compound  symmetry  case  functional  average volume per atom [A^3/atom]  experiment
rocksalt NaBr  -  biaxial ε∥ = -1.2%, (001) plane  PBE+D3(BJ)  25  unstrained NaBr (Fm-3m): volume = 26.65 Å³/atom (305 K, diffraction)
Cd2MnZnS4  No. 8  -  MACE-MPA-0 (machine-learned potential)  24  -
CdAl3  No. 187  -  DFT (PBEsol)  18  -
In4SeS3  No. 6  -  DFT (PBEsol)  24  -
Sc3BSn  No. 221  -  DFT (PBE)  20  volume = 19.10 Å³/atom (diffraction)
TaReS2Se2  No. 156  -  DFT (LDA)  18  -
AgLi2N  No. 123  -  DFT (PBEsol)  16  -
MgSiNSb  P3m1  -  revPBE  21  -
HfPtSn  F-43m  -  DFT (LDA)  21  volume = 20.94 Å³/atom (diffraction)
CdMn2ZnTe4  No. 160  -  DFT (PBE)  32  -
LaCuOS  P4/nmm  -1.5% uniaxial strain along [110]  PET-MAD-S 1.6 (machine-learned potential)  17  unstrained LaCuOS (P4/nmm): volume = 17.00 Å³/atom (diffraction)
Zn3InAlO6  No. 160  biaxial ε∥ = -2%, (0001) plane  DFT (PBEsol)  11  -
In3Al4P3As4  No. 160  under an applied pressure of 3 GPa  PET-OMAD-S+D3(BJ) (machine-learned potential)  22  -
NaBaZrBiO6  No. 129  -  DFT (PBE)  15  -
MnVP2  No. 164  -  PET-OMat-S (machine-learned potential)  13  -
CdCl2-type CdBr2  R-3m  -  PET-OMat-S+D3(BJ) (machine-learned potential)  29  -